Calculated properties

Q: What does WC give for hafnium niobium carbide (Hf3NbC4) (P4/mmm, tetragonal) (with the lattice vectors of Hf3ZrC4)?
A: The N(E) within ~0.2 eV of EF is 0.220 states/eV per atom.

Q: What does WC give for Ti2Rh2Co3Ni (Fmmm)?
A: The N(E) within ~0.2 eV of EF is 1.133 states/eV per atom.

Task: estimate the HISS+SOC result for Lu2AsBi (R-3m, rhombohedral) (with the lattice vectors of La2AsBi).
Answer: N(E) within ~0.2 eV of EF 0.082 states/eV per atom

Q: What does DFT (r2SCAN) give for cupric oxide (P42/mmc, tetragonal)?
A: The N(E) within ~0.2 eV of EF is 0.535 states/eV per atom, the mean Fermi velocity ⟨vF⟩ is 3.095 10⁵ m/s, the Voigt–Reuss–Hill shear modulus is 21.76 GPa, the Hill-averaged Young's modulus is 62.52 GPa, the elastic stiffness constant C11 is 222.4 GPa and the elastic stiffness constant C12 is 85.95 GPa.
Experimentally, CuO (C2/c) has a shear modulus of 47 GPa (polycrystal, measured elastic data extrapolated to full density) and a Young's modulus of 125 GPa (polycrystal, measured elastic data extrapolated to full density).

Task: estimate the hybrid DFT (HSE06) result for Zr5TiSn2 (I4/mmm).
Answer: N(E) within ~0.2 eV of EF 0.821 states/eV per atom

Q: What does MGGAC give for SbAlNP (P2221, orthorhombic)?
A: The N(E) within ~0.2 eV of EF is 0.108 states/eV per atom.

Task: estimate the LAK result for C3GeSi6 (R3m, rhombohedral).
Answer: N(E) within ~0.2 eV of EF 0.133 states/eV per atom

Task: estimate the hybrid DFT (HSE06) result for Mo2CSi (P63/mmc) (on the lattice of Ti2CSi).
Answer: N(E) within ~0.2 eV of EF 0.484 states/eV per atom

Task: estimate the PBEsol+SOC result for V4TaCN4 (P3m1, trigonal).
Answer: N(E) within ~0.2 eV of EF 0.440 states/eV per atom

Task: estimate the rSCAN result for the Zr-Ni-Cu-Al compound ZrNiCuAl (F-43m, cubic).
Answer: N(E) within ~0.2 eV of EF 0.416 states/eV per atom and mean Fermi velocity ⟨vF⟩ 3.904 10⁵ m/s

Task: estimate the DFT-LDA result for the W-Pt compound WPt5 (R32, rhombohedral).
Answer: N(E) within ~0.2 eV of EF 0.902 states/eV per atom

Q: What does SCAN give for Sc2SbTe (R-3m)?
A: The N(E) within ~0.2 eV of EF is 0.517 states/eV per atom and the mean Fermi velocity ⟨vF⟩ is 4.877 10⁵ m/s.

Task: estimate the optB88-vdW result for titanium cobalt silicide (TiCoSi) (P-62m, hexagonal).
Answer: N(E) within ~0.2 eV of EF 0.769 states/eV per atom

Task: estimate the DFT (r2SCAN) result for iron monosilicide (Pm-3m, cubic) (remark: doubtful: the average over energy may be far from the value at the Fermi level itself, and can even change the other way).
Answer: N(E) within ~0.2 eV of EF 0.284 states/eV per atom

Q: What does DFT-LDA give for the Nb-Ru compound Nb2Ru (P-3m1, trigonal) (8 GPa)?
A: The N(E) within ~0.2 eV of EF is 0.488 states/eV per atom.

Q: What does DFT (PBEsol) give for Tl2WCl6 (Fm-3m)?
A: The N(E) within ~0.2 eV of EF is 1.069 states/eV per atom, the Voigt–Reuss–Hill shear modulus is 8.86 GPa, the Hill-averaged Young's modulus is 23.33 GPa, the elastic stiffness constant C11 is 28.96 GPa, the elastic stiffness constant C12 is 17.27 GPa and the elastic stiffness constant C44 is 11.72 GPa.

Task: estimate the DFT (PBEsol) result for the V-Ru-Ga compound V5RuGa2 (P-4m2, tetragonal).
Answer: N(E) within ~0.2 eV of EF 1.088 states/eV per atom, Voigt–Reuss–Hill shear modulus 90.89 GPa, Hill-averaged Young's modulus 237.8 GPa, elastic stiffness constant C11 352.0 GPa, elastic stiffness constant C12 132.2 GPa and elastic stiffness constant C13 127.2 GPa

Task: estimate the OFR2 result for the Mo-Co compound MoCo3 (P63/mmc, hexagonal) (with the lattice vectors of MoRh3).
Answer: N(E) within ~0.2 eV of EF 0.970 states/eV per atom, spin polarization ratio near the Fermi energy 12.34 % and maximum local spin moment 0.902 μB

Task: estimate the DFT (PBEsol) result for the Mg-Zr-In compound Mg2ZrIn (P4/mmm, tetragonal).
Answer: N(E) within ~0.2 eV of EF 0.592 states/eV per atom

Task: estimate the DFT (r2SCAN) result for ZnAg2GeSeTe3 (Cm, monoclinic) (with the lattice vectors of Ag2CdGeSeTe3).
Answer: N(E) within ~0.2 eV of EF 0.061 states/eV per atom

Q: What does hybrid DFT (HSE06) give for Sc3Ru2Ni (P4/mmm)?
A: The N(E) within ~0.2 eV of EF is 0.306 states/eV per atom.

Q: What does SCAN give for the Ti-Pt-Pd compound TiPtPd2 (P4/mmm, tetragonal) (with the lattice vectors of HfPtPd2)?
A: The N(E) within ~0.2 eV of EF is 0.333 states/eV per atom and the mean Fermi velocity ⟨vF⟩ is 2.662 10⁵ m/s.

Q: What does HISS give for nickel monoaluminide (Imma, orthorhombic)?
A: The N(E) within ~0.2 eV of EF is 0.149 states/eV per atom.

Task: estimate the WC result for yttrium zinc antimonide (Y2ZnSb4) (P-4m2, tetragonal).
Answer: N(E) within ~0.2 eV of EF 0.337 states/eV per atom